| Crystal | Space group | System | Functional | Remark | Result | lab value |
|---|---|---|---|---|---|---|
| Mg5Au4Ge | P4/mmm | neutral Mg vacancy defect (site 3 of 3), 40-atom cell | BEEF-vdW | - | density of states within about 0.4 eV of the Fermi energy 0.279 states/eV per atom | - |
| cubic TiAl3 | - | - | HISS | - | density of states within about 0.4 eV of the Fermi energy 0.420 states/eV per atom | - |
| PtAg5 | P-6m2 | - | MS0 | doubtful | density of states within about 0.4 eV of the Fermi energy 0.351 states/eV per atom | - |
| SrMo2Si2C | P4/mmm | P incorporated on the C sublattice, 1 in 4 | vdW-DF3-opt2 | - | density of states within about 0.4 eV of the Fermi energy 0.526 states/eV per atom | - |
| LaGa2Al2 | I4/mmm | Ba incorporated on the La sublattice, 1 in 9 | HSE06 | - | density of states within about 0.4 eV of the Fermi energy 0.379 states/eV per atom | - |
| MgNb2C | Cm | - | HSE06 | doubtful: the average over energy may be far from the value at the Fermi level itself, and can even change the other way | density of states within about 0.4 eV of the Fermi energy 0.418 states/eV per atom | - |
| TaNb2MoCo8 | Cm | neutral Co vacancy defect (site 3 of 4), 36-atom cell | r2SCAN | - | density of states within about 0.4 eV of the Fermi energy 1.062 states/eV per atom; spin polarization near EF -10.69 %; largest local spin magnetic moment μ_spin 1.832 μ_B | - |
| beta-Ta2N | - | - | rSCAN | - | density of states within about 0.4 eV of the Fermi energy 0.353 states/eV per atom | - |
| ThRuSi3 | I4mm | neutral Si vacancy (5-fold site), 25-atom cell | r2SCAN | - | density of states within about 0.4 eV of the Fermi energy 0.333 states/eV per atom | - |
| LaYNi4Ga2 | P-6m2 | - | HSEsol | - | density of states within about 0.4 eV of the Fermi energy 0.479 states/eV per atom | - |
| angelellite (Fe4As2O11) | P-1 | - | PBEsol | not the ground state; doubtful: the moment doesn't fit the electron count, so bands are partly filled on this k-mesh | density of states within about 0.4 eV of the Fermi energy 0.477 states/eV per atom; spin polarization near EF -49.49 %; largest local spin magnetic moment μ_spin 3.785 μ_B | ordered moment 4.37 μB (for Fe, neutron powder diffraction) |
| YRuIrB2 | I-4m2 | - | PBEsol | - | density of states within about 0.4 eV of the Fermi energy 0.327 states/eV per atom | - |